Calculated properties

- Lu2Cr12As7 [Pm]: DFT-PBE net spin moment 0.1 μ_B/atom
- NiBi2SnO6 [Cm]: r2SCAN+rVV10 (remark: not the ground state) net spin moment 0.2 μ_B/atom
- CsCl-type CoSi: DFT-PBE net spin moment 0.3 μ_B/atom
- Co2 Fe3 Ni1 [P4/mmm]: DFT (r2SCAN) net spin moment 2.2 μ_B/atom
- Co1 Fe1 Ni1 Pd1 [Pmmm], -3% strain applied along the [010] axis: DFT-PBE net spin moment 1.4 μ_B/atom [measured: unstrained Co1 Fe1 Ni1 Pd1 (alloy, Fm-3m): saturation moment per atom = 1.453 μB (50 K, isothermal magnetization)]
- Pb2TiVO6 [P4/mmm]: DFT-PBE net spin moment 0.1 μ_B/atom
- Nb1 O8 Ti1 V2 [Immm]: DFT-PBE net spin moment 0.2 μ_B/atom
- beta-FeB, (001) plane strained biaxially by +2%: DFT (r2SCAN) net spin moment 1.0 μ_B/atom [measured: unstrained FeB (FeB type, Pnma): saturation moment per atom = 0.56 μB (bulk magnetic measurements)]
- Fe2 Ni1 Pt1 [Pmm2]: WC net spin moment 1.5 μ_B/atom
- Co4 Nb1 W1 [F-43m], -3% strain applied along the [001] axis: DFT-PBEsol (remark: doubtful) net spin moment 0.1 μ_B/atom
- Fe2 O4 Rb2 Zn1 [C2/c]: DFT (r2SCAN) net spin moment 0.0 μ_B/atom
- Cr8 Mg3 Ni1 O16 [Cm]: DFT (r2SCAN) net spin moment 0.1 μ_B/atom
- Li2MnFeO4 [C2/c]: PBE+U net spin moment 0.1 μ_B/atom
- Co6TaGeSi [P-6], spins alternating (0001) planes: revTPSS net spin moment 0.0 μ_B/atom
- C2 Mn5 Sc1 Sn2 [I4/mmm]: DFT (LDA) net spin moment 1.0 μ_B/atom
- Fe1 Ni1 [Pm-3m], at p = 7.5 GPa: PW91 net spin moment 1.7 μ_B/atom [measured: Fe0.5Ni0.5 (alloy, Fm-3m) at ambient pressure: saturation moment per atom = 1.65 μB (magnetisation)]
- Ca1 O6 Ru2 Sr1 [I-42m], at p = 8 GPa: DFT (LDA) net spin moment 0.2 μ_B/atom
- Co1 Cu2 Ni2 [R3m], (0001) plane strained biaxially by -1.5%: DFT-PBEsol net spin moment 0.4 μ_B/atom
- CoNiF4 [Cmmm], +3.6% biaxial strain in the (001) plane: PBE0 net spin moment 0.2 μ_B/atom
- As2 Ba1 Mn2 [I4/mmm], (001) plane strained biaxially by +1%, remaining dimensions unchanged: DFT (LDA) net spin moment 0.0 μ_B/atom
- NdB6 [Pm-3m]: DFT (r2SCAN) net spin moment 0.5 μ_B/atom
- EuAg3 [Fm-3m]: DFT (LDA) net spin moment 1.7 μ_B/atom
- Cl6 Cr1 V1, 2D sheet, uniaxial strain of -0.5% in the sheet plane, transverse to the shortest primitive vector: DFT-PBE net spin moment 0.6 μ_B/atom
- Co1 Ni1 O2 [R-3m], -0.75% strain applied along the [0001] axis: DFT-PBEsol net spin moment 0.2 μ_B/atom